Calculated properties

| compound | symmetry | method | formation energy [eV/atom] | measured |
|---|---|---|---|---|
| Mg₉(CN₂)₇(OH)₂F₂ | #164 | r2SCAN+rVV10 | -1.18 | - |
| BaPdIn2 | Cmcm | r2SCAN | -0.69 | - |
| ScGeTe₃ | #148 | r2SCAN+rVV10 | -0.77 | - |
| Mg₆Pd | #63 | r2SCAN | -0.24 | Mg6Pd (F-43m): formation enthalpy = -192 kJ/mol, or -0.285 eV/atom (powder, 298 K, solution calorimetry in liquid tin) |
| Ac2FeGaO6 | R32 | r2SCAN | -2.87 | - |
| In₂Nb₄N₃ | #187 | r2SCAN | -0.82 | - |
| Mg2ZrNi | Cmcm | r2SCAN | -0.23 | - |
| Ac₅Mg₂AlSi₂N₁₀ | #11 | r2SCAN+rVV10 | -1.45 | - |
| CdInAlGeP4 | Pc | HSE06 | -0.35 | - |
| IrZn2Al4 | Cmcm | r2SCAN | -0.41 | - |
| Ba2HfTaO6 | P4/mmm | r2SCAN | -3.38 | - |
| Zr₂Si₃Sb | #63 | r2SCAN | -0.65 | - |
| MgSnO2(OH)2 | P42/m | r2SCAN | -1.83 | - |
| CsSbO₃ | #148 | r2SCAN+rVV10 | -1.76 | - |
| WReGa | P4/nmm | vdW-DF-cx | -0.05 | - |
| ScInTe₂ | #166 | r2SCAN+rVV10 | -0.99 | - |